formula, space group, system, method, V/N [Å^3/atom], measured
TiSiC₂, P6₃mc, at 12 GPa, LDA, 10.7, -
Sr₂HfRuO₆, P4/mbm, -, SevenNet-0 (machine-learned potential), 13.2, -
Ga₂Se₃, R3̄c, -, PBEsol, 21.3, Ga2Se3 (Cc): volume = 24.56 Å³/atom (diffraction)
EuIr4C4, P42/nmc, -, PBE+U, 15.1, -